First-principles data

formula	space group	case	method	remark	result	experiment
trimanganese silicide	Pm-3n	-	r2SCAN meta-GGA	-	electronic density of states near the Fermi level (within about 0.2 eV) 0.764 states/eV per atom; DOS spin polarization near EF 47.67 %; largest atomic spin magnetic moment 1.775 μB	Mn3Si (Heusler type, Fm-3m): ordered moment = 0.2 μB (for Mn, Mn II site, approximate)
GaNiPdPt	Pmmm	-	DFT-LDA	-	electronic density of states near the Fermi level (within about 0.2 eV) 0.994 states/eV per atom; mean magnitude of the group velocity on the Fermi surface 2.680 10⁵ m/s; largest atomic spin magnetic moment 0.000 μB	-
CoFeGeRu	P3m1	P3m1-ordered, unlike-pair fraction 33%	HSE06 hybrid DFT	-	net magnetic moment μ 1.26 μB/atom	CoFeGeRu (F-43m): saturation moment per atom = 1.25 μB (5 K, isothermal magnetisation)
MgIn2Te4	Ama2	-	GGA-PBEsol	-	formation energy -0.42 eV per atom	-
Ga7AlSe5S3	P3m1	+2.25% biaxial strain in the (0001) plane, other dimensions held	r²SCAN+D3(BJ)	-	strain-induced change in total energy 9.283 meV per atom; average in-plane normal stress (+ tensile, − compressive) 2.843 GPa	-
fcc argon	Fm-3m	(111) plane strained biaxially by -0.8%	DFT-LDA	-	average volume per atom 29.7 Å³ per atom	-
Hf3Rh4Si4Ti	Cc	-	PET-OMAD-S (machine-learned potential)	-	transverse elastic wave velocity in the polycrystal 2.910 km/s; Debye temperature ΘD from the average sound velocity 391.3 K	-
CsLiRbSb	P2_1/m	-	mBEEF	-	electron effective mass 0.24 m0	-
AlAs2Ga5P4	Cm	-	PET-OMat-S (machine-learned potential)	-	arithmetic mean of the Voigt and Reuss shear moduli 45.39 GPa; Hill Young's modulus EH 112.2 GPa; Poisson's ratio (Voigt–Reuss–Hill average) 0.237; calculated Vickers hardness (empirical relation) 6.854 GPa; polycrystalline P-wave velocity 5.646 km/s; transverse elastic wave velocity in the polycrystal 3.316 km/s	-
CaCdOS	P6_3mc	under uniaxial strain of +1.5% in the [0001] direction	GGA-PBEsol	-	electron effective mass 0.25 m0	-
Ga3La4	R-3	-	r²SCAN+SOC	-	electronic density of states near the Fermi level (within about 0.4 eV) 0.935 states/eV per atom	-
AuCu5Pt4	P4/mmm	-	r2SCAN meta-GGA	doubtful: it includes the strain energy of another functional's geometry	formation energy -0.15 eV per atom	-
Fr2H4Ni	I4/mmm	-	DD-RSH-CAM	-	theoretical band-gap energy 4.88 eV	-
Co4FeMn3	I4/mmm	-	MEAM (force field)	-	average volume per atom 11.4 Å³ per atom	-
Cl3FK2V	Immm	spins antiparallel between neighbouring (110) planes	HSE06 hybrid DFT	-	net magnetic moment μ 0.00 μB/atom	-
Au2Pd3NiIn2	Amm2	-	DFT-LDA	-	electronic density of states near the Fermi level (within about 0.2 eV) 0.341 states/eV per atom	-